Simulation summary

crystal, space group, case, method, remark, result, observed
MnFe2, P-3m1, -, DFT (PBEsol), -, density of states within about 0.2 eV of the Fermi level 1.559 states/eV per atom; mean Fermi velocity 3.061 10⁵ m/s, -
PdAuPb4, I422, -1.2% biaxial strain in the (001) plane, DFT (PBEsol), -, density of states within about 0.2 eV of the Fermi level 0.432 states/eV per atom, -
HfSeTe, -, "sheet, +1.5% biaxial strain in its plane", r2SCAN meta-GGA, -, ionization potential 5.17 eV, -
B20 RuGe, -, at p = 8 GPa, r2SCAN meta-GGA, -, computed band gap 0.20 eV, "RuGe (B20 cubic, P213) at ambient pressure: band gap = 0.15 eV (ceramic, electrical resistivity)"
ordered W0.25Mo0.75S1.5Se0.5, Pmm2, -, PET-MAD-S 1.6+D3(BJ) (machine-learned potential), -, lowest optical phonon at the zone centre (negative if imaginary) 28.07 cm⁻¹, -
BaBe2V2O8, P-3m1, -, PBE+U, -, lattice constant a 5.406 Å; lattice constant c 7.688 Å, -
HfSnO4, P-4m2, -, DFT (PBEsol), -, formation energy -2.64 eV per atom, -
AlB2-type scandium diboride, P6/mmm, under uniaxial strain of +2% in the [11-20] direction, r2SCAN meta-GGA, -, "density of states within about 0.2 eV of the Fermi level 0.279 states/eV per atom; mean Fermi velocity 6.275 10⁵ m/s; energy relative to the unstrained cell 5.975 meV/atom; uniaxial stress, positive in tension 9.431 GPa", -
ordered In0.5Ga0.5Se, I222, -, LAK, -, computed band gap 0.28 eV, -
YErV2O8, I-4, "ε_biax = +3% in the (001) plane, all other strains zero", DFT (PBEsol), -, mean distance to the nearest neighbour 1.846 Å; shortest distance from Er to its first shell of neighbours 2.373 Å; longest distance from Er to its first shell of neighbours 2.423 Å, -
CePtBi, F-43m, -, PET-OMat-S (machine-learned potential), -, volume 27.0 Å³ per atom, -
rhombohedral BFO, -, -, HSEsol, -, computed band gap 3.30 eV, -
HfVN2, P-6m2, "(0001) biaxial strain, ε = +2.4%", DFT (PBEsol), without LO-TO splitting, highest zone-center phonon frequency 657 cm⁻¹, -
Na2HgCl3, P-3m1, -, PET-OMAD-S (machine-learned potential), -, shear modulus (Hill average) 9.71 GPa; Young's modulus (Hill average) 26.21 GPa; elastic constant C11 42.67 GPa; elastic constant C12 18.78 GPa; elastic constant C13 24.68 GPa; elastic constant C33 40.36 GPa, -
SnPN3, Amm2, -, DFT-LDA, -, volume 13.7 Å³ per atom, -
V2Co21C6, Fm-3m, -, DFT (PBE), -, volume 9.4 Å³ per atom, -
YV2F11, I4/mcm, -, PBE+U, -, volume 13.7 Å³ per atom, -
PbTiBr6, -, "freestanding sheet, +1.6% uniaxial strain along the shortest lattice vector", GLLB-SC, -, computed band gap 2.44 eV, -
Mn, Im-3m, -, DFT (PBE), -, density 8.292 g/cm³; mean distance to the nearest neighbour 2.427 Å; lattice constant a 2.802 Å; mean distance from the Mn site to its 8 nearest neighbours 2.427 Å, Mn (body-centred cubic): density = 7.43 g/cm³
SnGe2Sb2S6, R3m, -, rev-vdW-DF2, -, density of states within about 0.4 eV of the Fermi level 0.195 states/eV per atom, -
ordered W0.5Mo0.5O3, Pmm2, -, DFT (PBE), -, longest distance from W to its first shell of neighbours 1.912 Å, -
SrFe2ZrO6, P4/mmm, at p = 12 GPa, AM05, -, density of states within about 0.2 eV of the Fermi level 0.491 states/eV per atom; spin polarisation near the Fermi level -50.49 %; largest spin moment on one atom 1.621 μB, -
CuFeI4, Cm, -4.5% biaxial strain in the (001) plane, rev-vdW-DF2, -, net magnetic moment 0.65 μB per atom, -
HfMoSeTe3, P3m1, at the lattice parameters of TiMoSeTe3, rev-vdW-DF2, -, density of states within about 0.2 eV of the Fermi level 0.374 states/eV per atom, -